crystal	symmetry	case	experiment	theory	remark	result
TaS2F	Imma	-	-	SevenNet-0 (machine-learned potential)	without LO-TO splitting	top optical phonon 575 cm⁻¹
H2InI2Br3	P1	-	-	rVV10	-	energy of formation -0.60 eV per atom
TaSe2H	R3m	-	-	rev-vdW-DF2	-	elastic constant C13 10.12 GPa; elastic constant C33 41.78 GPa; elastic constant C44 12.13 GPa; Poisson's ratio (Hill average) 0.234
TaSiAs	P4/nmm	-	volume 16.03 Å³/atom (diffraction)	optB88-vdW	-	volume 16.6 Å³ per atom
lead diselenide	I4/mcm	-0.75% strain applied along the [100] axis	-	optB88-vdW	-	lowest optical phonon at the zone centre (negative if imaginary) -30.04 cm⁻¹
SnPbGe2CSi3	Pm	-	-	HSE12s	-	highest zone-centre vibration of the computed cell 902.3 cm⁻¹
Li2PtH4	I4/mmm	-	-	hybrid DFT (HSE06)	-	calculated band gap 2.96 eV
TaRuAs	F-43m	+1.5% biaxial strain in the (111) plane	-	DFT (r2SCAN)	-	volume 17.7 Å³ per atom